PBE0@PBE run on MgGeN2 (R-3m) finished: calculated smallest direct gap = 4.891 eV [expt.: MgGeN2 (Pna21): band gap = 4.28 eV (film, optical transmittance)]
B3LYP run on In2GaAlSb4 (P-42m) finished: calculated smallest direct gap = 1.160 eV
r2SCAN+rVV10 run on BaCu2S2 (I4/mmm, no. 139), +3% biaxial strain in the (001) plane, other dimensions held finished: calculated smallest direct gap = 0.587 eV [expt.: unstrained BaCu2S2 (α, Pnma): band gap = 2.3 eV]
DFT-PBEsol run on InAlSb2 (P3m1, no. 156) finished: calculated smallest direct gap = 0.408 eV
GLLB-SC run on rock-salt SrTe (Fm-3m), -3% uniaxial strain along [001] finished: calculated smallest direct gap = 3.872 eV [expt.: unstrained SrTe (Fm-3m): smallest direct gap = 3.6 eV (optical spectroscopy)]
GW (G0W0 from PBE) run on ZnO (F-43m), +2.25% biaxial strain in the (001) plane, other dimensions held finished: calculated smallest direct gap = 1.631 eV [expt.: unstrained ZnO (zinc blende, F-43m): band gap = 3.27 eV]
GW (G0W0 from PBE) run on galena (PbS) (Fm-3m, no. 225), +2.4% biaxial strain in the (001) plane finished: calculated smallest direct gap = 0.878 eV [expt.: unstrained PbS (rocksalt, Fm-3m): smallest direct gap = 0.41 eV (300 K, direct)]
PW91 run on w-BN finished: calculated smallest direct gap = 8.384 eV [expt.: BN (hexagonal layered, P63/mmc): smallest direct gap = 6.36 eV (film, 300 K, photocurrent excitation spectroscopy)]
GW (G0W0 from PBEsol) run on zinc blende AlAs (F-43m, no. 216) finished: calculated smallest direct gap = 2.901 eV [expt.: smallest direct gap = 2.95 eV (zincblende, 300 K)]
HSE06@PBE run on fluorite CdF2 finished: calculated smallest direct gap = 5.652 eV [expt.: smallest direct gap = 8.7 eV]
HSE06+D3(BJ) run on BeZnSeTe (P3m1, no. 156), -1% biaxial strain in the (0001) plane finished: calculated smallest direct gap = 2.460 eV
DFT-r2SCAN run on GaAlN2 (R-3m, no. 166), +0.8% uniaxial strain along [0001] finished: calculated smallest direct gap = 3.505 eV
HSE06@PBE run on hexagonal InGaO3 (P6_3/mmc, no. 194), +1.6% uniaxial strain along [0001], other dimensions held finished: calculated smallest direct gap = 3.222 eV [expt.: unstrained InGaO3 (β-Ga2O3 type, C2/m): band gap = 3.3 eV (approximate)]
GW (G0W0 from PBE) run on B1 BaS, at 1.5 GPa finished: calculated smallest direct gap = 3.530 eV [expt.: BaS (NaCl structure, Fm-3m) at ambient pressure: smallest direct gap = 3.94 eV (2 K, at X)]
PBE0 run on Pb3STe2 (P-3m1, no. 164) finished: calculated smallest direct gap = 1.432 eV
HSE06@PBE run on wurtzite AlSb finished: calculated smallest direct gap = 1.583 eV [expt.: AlSb (phase not stated): smallest direct gap = 2.3 eV (298 K, at zone centre)]
HSE06@PBE run on cubic K3Bi finished: calculated smallest direct gap = 0.791 eV
DFT-HSE06 run on zinc blende BeS, at 6 GPa finished: calculated smallest direct gap = 6.837 eV
revTPSS run on KMgP (P4/nmm) finished: calculated smallest direct gap = 1.931 eV
GW (G0W0 from PBE) run on ScGaAl2N4 (P-42m) finished: calculated smallest direct gap = 4.610 eV
DFT (LDA) run on GaAl3N4 (P-4m2, no. 115) finished: calculated smallest direct gap = 3.353 eV [expt.: GaAl3N4 (alloy, P63mc): band gap = 5.2 eV (film, doped, 295 K, photoluminescence)]
GW (G0W0 from LDA) run on fluorite-type SrCl2 finished: calculated smallest direct gap = 8.068 eV [expt.: band gap = 7.5 eV (Cl K and L2)]
GLLB-SC run on vacancy-ordered double perovskite Cs2TiCl6, +1.6% biaxial strain in the (001) plane finished: calculated smallest direct gap = 3.976 eV
rSCAN run on wurtzite SiGe (P6_3mc, no. 186) finished: calculated smallest direct gap = 0.764 eV
DFT-HSE06 run on delafossite CuGaO2 (R-3m, no. 166), +2% biaxial strain in the (0001) plane finished: calculated smallest direct gap = 3.690 eV [expt.: CuGaO2 (Pna21): optical gap = 1.47 eV (at an unstated temperature, by diffuse reflectance, on a powder)]
B3LYP run on half-Heusler LiCdN (F-43m, no. 216) finished: calculated smallest direct gap = 0.578 eV
DFT-HSE06 run on VFeSb (F-43m) finished: calculated smallest direct gap = 2.119 eV
PBEsol0 run on zinc-blende CuCl (F-43m) finished: calculated smallest direct gap = 2.355 eV [expt.: band gap = 3.39 eV (γ)]
HSE06@PBE run on rock salt NaBr (Fm-3m, no. 225), -1% uniaxial strain along [001] finished: calculated smallest direct gap = 5.329 eV [expt.: unstrained NaBr (Fm-3m): band gap = 7.1 eV]
PW91 run on NaCl-type BaSe finished: calculated smallest direct gap = 2.296 eV [expt.: smallest direct gap = 3.66 eV (NaCl structure, 2 K, at X)]
PBE0 run on c-BAs, at 4 GPa finished: calculated smallest direct gap = 4.904 eV [expt.: BAs (zinc blende, F-43m) at ambient pressure: smallest direct gap = 4.12 eV (300 K, spectroscopic ellipsometry)]
PBE0@PBE run on SrMg2Sb2 (P-3m1, no. 164) finished: calculated smallest direct gap = 2.767 eV